DFT results

| formula | space group | case | theory | remark | result | expt. |
|---|---|---|---|---|---|---|
| NiAu3 | P63/mmc, hexagonal | - | r²SCAN | - | D(E) averaged from about 0.2 eV below to about 0.2 eV above E_F 0.577 states/eV per atom; energy per atom referenced to the P4/mmm structure 53.75 meV/atom | - |
| TiNbVW | F-43m | at 6 GPa | r²SCAN | - | D(E) averaged from about 0.2 eV below to about 0.2 eV above E_F 1.554 states/eV per atom; Fermi-surface average of v_F 3.993 10⁵ m/s | - |
| TiCo2In | Fm-3m, cubic | - | PBEsol+DMFT | - | largest long-lived d-shell local moment in the paramagnetic state 0.472 μ_B; instantaneous d-shell moment (maximum over sites) 1.594 μ_B; effective mass enhancement 1.949 | - |
| Sc3CoAl3Sn2 | P-62m, hexagonal | - | MACE-MPA-0 (machine-learned potential) | - | lowest optical-branch frequency at the BZ center (negative for an imaginary mode) 109.0 1/cm | - |
| ScInSe2 | P63/mmc, hexagonal | biaxially strained by -2% in the (0001) plane | GGA-PBEsol | - | calculated E_gap 0.0 eV | - |
| strontium gallate | C2, monoclinic | - | GGA-PBEsol | - | ΔE_f -2.3 eV per atom | - |
| Ti3Mo2Rh | P4/mmm, tetragonal | - | SG4 | doubtful: it includes the strain energy of another functional's geometry | ΔE_f -0.3 eV per atom | - |
| Ca2SnSeS2 | C2, monoclinic | - | r²SCAN | - | average volume per atom 25 Å3/atom | - |
| BaSrMgWO6 | F-43m, cubic | pressurized to 5 GPa | MS1 | - | calculated minimum direct band gap 3.230 eV | - |
| MgTaN2 | R-3m, rhombohedral | - | GGA-PBEsol | - | average volume per atom 10 Å3/atom | - |
| CoPt3 | Pm-3m | - | r2SCAN+SOC | doubtful: the run may have ended in a false, metastable or unconverged electronic or spin state | magnetization M 0.8 μB per atom | saturation moment per atom = 0.61 μB |
| In7As2Sb5 | R3m, rhombohedral | - | GGA-PBEsol | - | C44 19.00 GPa; Poisson's ratio (Hill) 0.300; hardness (Vickers, empirical estimate) 3.163 GPa; aggregate compressional wave velocity V_P 3.601 km s⁻¹; transverse elastic wave velocity in the polycrystal 1.925 km s⁻¹; θ_D from the mean sound velocity 200.0 K | - |
| La2IrAg | R3m, rhombohedral | - | PET-OMat-S (machine-learned potential) | - | isotropic shear modulus μ (Hill approximation) 19.48 GPa; Young's modulus (Voigt–Reuss–Hill average) 51.27 GPa; C11 70.36 GPa; C12 39.21 GPa; C13 31.34 GPa; C33 73.51 GPa | - |
| Rb2Au2Se3S | Amm2, orthorhombic | - | M11 | - | calculated E_gap 5.8 eV | - |
| Y3PS2 | P-3m1, trigonal | - | GGA-PBEsol | - | compression modulus 98 GPa | - |
| TaWN2 | Pmc21, orthorhombic | - | OFR2 | - | D(E) averaged from about 0.2 eV below to about 0.2 eV above E_F 0.581 states/eV per atom | - |
| CaLaAgGa | F-43m, cubic | - | HSEsol | - | average volume per atom 26 Å3/atom | - |
| NbSn2S2Se4 | P3m1, trigonal | - | HSE | - | calculated E_gap 0.0 eV | - |
| TaRh3 | P63/mmc, hexagonal | - | vdW-DF3-opt1 | - | D(E) averaged from about 0.2 eV below to about 0.2 eV above E_F 0.672 states/eV per atom | - |
| BaMgOS | P63mc, hexagonal | - | PBEsol+U+D4 | - | compression modulus 60 GPa | - |
| ordered Ga0.5Al0.5Sb | Pmm2, orthorhombic | - | DD-PBE0 | - | calculated minimum direct band gap 0.873 eV | - |
| MgAl2Se4 | R-3m, rhombohedral | - | BEEF-vdW | - | average volume per atom 26 Å3/atom | - |
| MgIn2Se2Te2 | P1, triclinic | - | PET-OMat-S (machine-learned potential) | without LO-TO splitting | ω_max(Γ) 266 1/cm | - |
| Mo10AlSn | C2/m, monoclinic | - | PET-MAD-S 1.6 (machine-learned potential) | - | isotropic shear modulus μ (Hill approximation) 72.08 GPa; Young's modulus (Voigt–Reuss–Hill average) 191.6 GPa; frequency of the highest optical mode at Γ in the computed cell 322.9 1/cm; mixing enthalpy with respect to Cmmm Mo5Al and Cmmm Mo5Sn 2.220 meV/atom; Poisson's ratio (Hill) 0.329; aggregate compressional wave velocity V_P 5.429 km s⁻¹ | - |